When tetragonal spinel lithium zinc niobate is calculated with GGA-PBEsol, the formation energy is -2.33 eV/atom. We ran SevenNet-l3i5 (machine-learned potential) on CSiSn$_2$ [No. 156] and found that its formation energy is 0.69 eV/atom. When CoNiSi$_2$ [No. 4] is calculated with PET-OMat-S (machine-learned potential), the formation energy is -0.52 eV/atom. When Y2BiO2 [I4/mmm] is calculated with MACE-MPA-0 (machine-learned potential), the formation energy is -2.77 eV/atom. We ran DFT-LDA on PbSi$_9$ [No. 160] (remark: doubtful: it includes the strain energy of another functional's geometry) and found that its formation energy is 0.15 eV/atom. When indium monotelluride [No. 160] is calculated with MACE-MPA-0 (machine-learned potential) (remark: doubtful: it includes the strain energy of another functional's geometry), the formation energy is -0.34 eV/atom. Measurements on InTe (I4/mcm) find a formation enthalpy of -17.2 kcal/mol (298 K). When ordered SnTe$_{0.25}$S$_{0.25}$Se$_{1.5}$ [No. 8] is calculated with PBE+D3(BJ), the formation energy is -0.34 eV/atom. We ran GGA-PBE on Ge2Bi2Te5 [Cm] (remark: doubtful: it includes the strain energy of another functional's geometry) and found that its formation energy is -0.10 eV/atom. Experimentally, Ge2Bi2Te5 (P-3m1) has a formation enthalpy of -210 kJ/mol, or -0.2418 eV/atom (powder, 298 K, EMF of concentration cells). When NaBiSe2 [R3m] is calculated with GGA-PBE (remark: doubtful: it includes the strain energy of another functional's geometry), the formation energy is -0.58 eV/atom. We ran PET-OMAD-S (machine-learned potential) on ordered Cd$_{0.25}$Zn$_{0.75}$S$_{0.5}$Te$_{0.5}$ [No. 35] and found that its formation energy is -0.53 eV/atom. We ran PBE+D3(BJ) on a 2D slab of HfSe$_4$V [No. 10] (1-layer-thick film) and found that its formation energy is -0.84 eV/atom. When arsenic(III) oxide [No. 43] is calculated with PBE+D3(BJ), the formation energy is -1.19 eV/atom. As measured, As2O3 (phase not stated) has a formation enthalpy of -657 kJ/mol, or -1.36 eV/atom (298 K). When rock-salt LaSb [Fm-3m] is calculated with r²SCAN (remark: doubtful: it includes the strain energy of another functional's geometry), the formation energy is -1.52 eV/atom. As measured, LaSb (Fm-3m) has a formation enthalpy of -70.8 kcal/mol (NaCl type). When half-Heusler TiNiSn [F-43m] is calculated with MACE-MPA-0+D3(BJ) (machine-learned potential), the formation energy is -0.55 eV/atom. We ran DFT-LDA on InGa2Al2Sb5 [R3m] (remark: doubtful: it includes the strain energy of another functional's geometry) and found that its formation energy is -0.14 eV/atom. We ran r²SCAN on AlAs$_4$In$_5$P$_2$ [No. 25] and found that its formation energy is -0.42 eV/atom.